TiHfMg2Cu4O8 (space group C2)
functional: HSE06
magnetic moment: 0.00 μB/atom

stishovite (SiO2) (space group P42/mnm), temperature: 300
functional: r²SCAN
lattice thermal conductivity in its best direction at 300 K by the Boltzmann equation in r2SCAN: 119.31 W/(m K)
mean lattice thermal conductivity with one isotope of each element at 300 K by the Boltzmann equation in r2SCAN: 85.66 W/(m K)
share of the heat-carrying phonons' scattering that is by four-phonon collisions at 300 K by the Boltzmann equation in r2SCAN: 2.2 %
free path beyond which half of the heat is carried at 300 K by the Boltzmann equation in r2SCAN: 48.9 nm
lattice thermal conductivity along a at 300 K by the Boltzmann equation in r2SCAN: 66.09 W/(m K)
lattice thermal conductivity along b at 300 K by the Boltzmann equation in r2SCAN: 66.09 W/(m K)
experiment: thermal conductivity = 80 W/(m K) (single crystal, 295 K, time-domain thermoreflectance)

Sc4Ag3NaS8 (space group C2)
functional: r²SCAN
volume: 19.9 Å³/atom

Mn4MgS5 (space group I4/mmm)
functional: r²SCAN
mean linear thermal expansion at 300 K in the full quasi-harmonic approximation by r2SCAN: 16.7 10⁻⁶/K
share of the positive part of the expansion at 300 K that modes with a negative Grüneisen parameter cancel, by r2SCAN: 0.00 %
mismatch between 17 × 10⁻⁶/K and the mean linear thermal expansion at 300 K by r2SCAN: 1.5 10⁻⁶/K

MgAs2Se4(10-1) surface (space group C2/m)
functional: r²SCAN
surface energy: 0.11 J/m2

half-Heusler NiScSb, temperature: 300
functional: Boltzmann equation in the hybrid HSE06
mean lattice thermal conductivity in HSE06 at 300 K: 14.4 W/(m K)
lattice thermal conductivity in its worst direction at 300 K by the Boltzmann equation in HSE06: 14.43 W/(m K)
ratio of the best direction's lattice thermal conductivity to the worst's at 300 K by the Boltzmann equation in HSE06: 1.00
mean width of the phonons, as a share of their frequency, at 300 K by the Boltzmann equation in HSE06: 0.46 %
share of the lattice thermal conductivity that is tunnelling between modes at 300 K by the Boltzmann equation in HSE06: 0.33 %
experiment: thermal conductivity = 8.1 W/(m K) (295 K, measured total)

Au2Na3 (space group R-3c)
functional: r²SCAN
theoretical band gap: 0.00 eV

Ti2Hf3SiO12 (space group I4_1/a), element: Ti
functional: r²SCAN
mean screening shift of Ti 2p3/2: 1.90 eV

Ba8ZrTi7O24 (space group I4mm)
functional: r2SCANh
electronic permittivity: 5.02
lowest optical vibration at Γ: -182 cm⁻¹
highest vibration at Γ, with the longitudinal shift: 817 cm⁻¹

TiGaAl2 (space group I4/mmm)
functional: r²SCAN
volume: 15.6 Å³/atom

LaPSe3 (space group P2_1/m)
functional: r2SCANh
theoretical band gap: 1.95 eV

BeZnTe2 (space group P-4m2)
functional: r²SCAN
formation energy: -0.50 eV/atom

Sr2K5O2(001) surface (space group I-42m)
functional: r²SCAN
surface energy: 0.03 J/m2

ScCu3O6 (space group Cmmm)
functional: r2SCAN+U with the gap of HSE06, with independent particles
film's extinction coefficient k at 248 nm: 1.65
film's refractive index n at 248 nm: 1.28

Sn2Lu2O7 (space group Fd-3m)
functional: r2SCAN, without spin-orbit coupling, over all directions
electron effective mass: 0.34 m_e

YZnSn (space group P63/mmc)
functional: r²SCAN
formation energy: -0.69 eV/atom